Simulation summary

r2SCAN+U gives Co3O2F4 (space group C2/m, monoclinic) an energy above the hull (EAH) of 97 meV/atom and a calculated density of 4.84 g/cc.
r2SCAN+rVV10 predicts that IrY6As2 (space group P-62m, hexagonal) has an Y 4d orbital occupancy per atom of 2.1, an occupied Y 4d band centre relative to E_F of -2.09 eV, an Ir 5d orbital occupancy per atom of 8.0, an occupied Ir 5d band centre relative to E_F of -2.86 eV, an As 4s orbital occupancy per atom of 1.5 and an occupied As 4s band centre relative to E_F of -11.30 eV.
r2SCAN meta-GGA predicts that AuPd3Y2Si4 (space group P-4m2, tetragonal) has a Si 3p orbital occupancy per atom of 3.0 and an occupied Si 3p band centre relative to E_F of -3.80 eV.
r2SCAN meta-GGA predicts that Pd6La5 (space group Cmmm, orthorhombic) has an elastic stiffness constant C11 of 98.8 GPa, an elastic stiffness constant C12 of 69.6 GPa, an elastic stiffness constant C13 of 66.0 GPa, an elastic stiffness constant C22 of 92.6 GPa, an elastic stiffness constant C23 of 51.6 GPa and an elastic stiffness constant C33 of 100 GPa.
r2SCAN+rVV10 gives TlHCl2 (space group I4/mcm, tetragonal) a shortest H–Cl distance of 1.55 Å and a shortest Tl–Cl distance of 3.27 Å.
r2SCAN meta-GGA gives AuPdMn (space group Cm, monoclinic) a (ρλ)_max (worst transport axis) of 30.7 ×10⁻¹⁶ Ω m².
r2SCAN+U predicts that TiNbO4 (space group I41md) has an E(VB) − E(VB−1) in the spin channel of the valence-band maximum of 0.06 eV.
r2SCAN+rVV10 predicts that AuAgTe (space group C2/m, monoclinic) (remark: metallic, and in good metals electrons carry most of the heat) has a ratio of bulk modulus to shear modulus of 2.65, a v_l of 2.45 km s⁻¹, a transverse acoustic velocity of 1.23 km s⁻¹, an average acoustic velocity of 1.38 km s⁻¹, a Θ_D of 142 K and a κ_min of 0.33 W m-1 K-1.
r2SCAN meta-GGA gives RhP3O9 (space group P-1, triclinic) an average Rh Bader charge of 1.58 e, an average P Bader charge of 3.88 e and an average O Bader charge of -1.47 e.
r2SCAN+U gives VPO4 (space group Pnma, orthorhombic) a maximum spin moment within an atomic sphere of 1.52 μ_B and a stabilization energy of the best altermagnetic state over the best competing magnetic state of -9.7 meV per magnetic atom. When VPO4 (Cmcm) is measured, the ordered moment is 0.8 μB (for V, 2 K, neutron powder diffraction).
r2SCAN meta-GGA gives PdNi2Ti (space group P4/mmm, tetragonal) a 450 nm reflectance of 67 %, a 550 nm reflectance of 66 %, a 633 nm reflectance of 66 % and a 650 nm reflectance of 68 %.
r2SCAN meta-GGA predicts that Rb2GdGaSi4O12 (space group C2/c) has a Rb 4p orbital occupancy per atom of 6.0, a centre of gravity of the occupied Rb 4p states with respect to the top of the valence band of -8.73 eV, a Gd 5d orbital occupancy per atom of 1.1, a centre of gravity of the occupied Gd 5d states with respect to the top of the valence band of -2.50 eV, a Gd 4f orbital occupancy per atom of 7.1 and a centre of gravity of the occupied Gd 4f states with respect to the top of the valence band of -1.94 eV.
r2SCAN+U predicts that SrMg30TiO32 (space group P4/mmm) has an electron effective mass m* of 0.37 m_0.
r2SCAN + SOC gives SnGa2CaO6 (space group R3, rhombohedral) a valence-band spin-splitting energy of 6 meV and a CB spin splitting of 0.00 meV.
r2SCAN meta-GGA gives Sn2Ni4YLa (space group P-6m2, hexagonal) a N(E_F) of 0.68 per eV per atom.
r2SCAN+rVV10 predicts that C5H9BrI5N5O (space group P-1, triclinic) has a N 2p orbital occupancy per atom of 3.3, a centre of gravity of the occupied N 2p states with respect to the top of the valence band of -6.57 eV, an I 5p orbital occupancy per atom of 5.1, a centre of gravity of the occupied I 5p states with respect to the top of the valence band of -1.55 eV, a Br 4p orbital occupancy per atom of 5.7 and a centre of gravity of the occupied Br 4p states with respect to the top of the valence band of -1.21 eV.